Simulation summary

When ordered Al0.25In0.75P [P-43m] (under uniaxial strain of -3% in the [111] direction) is calculated with r2SCAN meta-GGA (remark: without LO-TO splitting), the highest Γ-point phonon frequency is 416 cm⁻¹.
We ran QSGW on 1T-HfS2 [P-3m1] (-3% uniaxial strain along [11-20]) and found that its calculated minimum vertical band gap is 3.083 eV.
When Pd2Mg3Sr [P6/mmm] is calculated with rev-vdW-DF2, the density of states within about 0.2 eV of the Fermi energy is 0.418 states/eV per atom.
We ran GGA-PBEsol on TiTaSi [P-62m] (at the lattice parameters of ZrTiSi) (remark: doubtful) and found that its bulk resistivity at room temperature is 150.6 micro-ohm cm.
We ran DFT-LDA on MoAl2Sr3O9 [P-3m1] (remark: doubtful: it includes the strain energy of another functional's geometry) and found that its E_form is -3.20 eV atom⁻¹.
When GaHf2Sb3 [P-4m2] (at a pressure of 3 GPa) is calculated with HISS, the density of states within about 0.2 eV of the Fermi energy is 0.261 states/eV per atom.
When CsAuCdSe2 [Cmme] (-1.5% biaxial strain in the (001) plane) is calculated with HSE06 hybrid DFT, the calculated minimum vertical band gap is 3.007 eV.
When Sc4S3O3 [C2] is calculated with r2SCAN meta-GGA, the cell volume per atom is 17.2 Å3/atom.
When RhRu [Pmmn] (at the lattice parameters of RuPt) is calculated with GGA-PBEsol, the density of states within about 0.2 eV of the Fermi energy is 1.125 states/eV per atom, the mean magnitude of the group velocity on the Fermi surface is 4.554 10⁵ m/s, the direction-averaged Drude plasma frequency is 8.068 eV and the directionally averaged resistivity–mean free path product is 4.445 10⁻¹⁶ Ω m².
We ran N12 on CoNb2 [I4/mmm] and found that its lowest optical phonon frequency at Γ (imaginary shown as negative) is 148.5 cm⁻¹.
We ran r2SCAN meta-GGA on AuPtRhTi [Pmmm] (at the lattice parameters of ZrRhPtAu) and found that its average nearest-neighbour interatomic distance is 2.794 Å and its mean bond length between the Ti site and its 12 nearest neighbours is 2.854 Å.
When Mg2CaTe3 [C2/m] is calculated with r2SCAN meta-GGA, the largest normal-mode wavenumber at the simulation cell's Brillouin-zone center is 265.4 cm⁻¹.
When chromium monocarbide [Fm-3m] is calculated with HSE06 hybrid DFT, the magnetic moment per atom is 1.00 μB/atom.
We ran r2SCAN meta-GGA on Pt2Co [C2/m] and found that its magnetic moment per atom is 0.92 μB/atom.
We ran DFT-LDA on ordered Ge0.25Si0.75 [I-42d] (remark: without LO-TO splitting) and found that its highest Γ-point phonon frequency is 503 cm⁻¹. In the lab, Ge0.25Si0.75 (diamond-type random alloy, Fd-3m) shows a highest zone-centre phonon of 502 cm⁻¹ (film, 300 K, Raman scattering).
When W2SnS3Se3 [Cm] is calculated with r2SCAN+D3(BJ), the E_form is -0.47 eV atom⁻¹.
We ran SevenNet-0 (machine-learned potential) on Ir2LaB2N [I4/mmm] (uniaxial [001] strain of +1.6%, laterally clamped) (remark: without LO-TO splitting) and found that its highest Γ-point phonon frequency is 710 cm⁻¹.
We ran HSE12s on InAlZnTi3 [I4/mmm] and found that its cell volume per atom is 16.8 Å3/atom.
We ran mTASK on Ga5InSb6 [P-4m2] and found that its directionally averaged hole effective mass (harmonic mean) is 0.069 m_e.
We ran rev-vdW-DF2 on TiVCN [R3m] and found that its product of resistivity and electron mean free path in the ab plane is 8.116 10⁻¹⁶ Ω m² and its ρλ along the c-axis is 14.35 10⁻¹⁶ Ω m².
When MgCdPt2O6 [R3] is calculated with r2SCAN meta-GGA, the calculated band gap E_g is 1.29 eV.
When C2H6Zn [P21/c] (at a pressure of 0.5 GPa) is calculated with r2SCAN+D3(BJ), the calculated minimum vertical band gap is 4.913 eV.
We ran GGA-PBEsol on VAg2PO6 [C2/m] (under biaxial strain of +1% in the (010) plane) (remark: without LO-TO splitting) and found that its highest Γ-point phonon frequency is 1028 cm⁻¹.
We ran MN15 on zinc-blende cadmium(II) telluride (sheared by +3% between the [001] and [110] axes) and found that its calculated minimum vertical band gap is 2.331 eV, its total energy per atom referenced to zero strain is 1.723 meV atom⁻¹ and its shear stress σ_s is 0.541 GPa. Experiment gives unstrained CdTe (sphalerite, F-43m) a band gap of 1.5 eV (at Γ).
We ran r2SCAN meta-GGA on In6P3SbAs2 [Cm] (remark: without LO-TO splitting) and found that its highest Γ-point phonon frequency is 318 cm⁻¹.
When Ru4Al3Sn [Pmmm] (on the lattice of Ru4Al3Ge) is calculated with GGA-PBEsol, the λ_e-ph is 0.311 and the electron mean free path at 300 K is 9.643 nm.
We ran DFT-LDA on Pb5SnSi2 [Amm2] and found that its density of states within about 0.2 eV of the Fermi energy is 0.228 states/eV per atom.
We ran r2SCAN meta-GGA on zinc tin antimonide [I-42d] (under biaxial strain of +1.5% in the (110) plane) and found that its cell volume per atom is 32.2 Å3/atom.
We ran HSE06 hybrid DFT on Al2InN3 [P-3m1] and found that its calculated band gap E_g is 3.83 eV.
When PdV5 [Cmmm] (at a pressure of 3 GPa) is calculated with HSE06 hybrid DFT, the cell volume per atom is 13.1 Å3/atom.
When ordered PtSe1.5Te0.5 [P3m1] (under uniaxial strain of -2% in the [1-100] direction) is calculated with r2SCAN+D3(BJ), the strain averaged over the two transverse directions is 1.127 %.
When AlInMgO4 [R3m] is calculated with AM05, the effective mass of electrons is 0.31 m_e.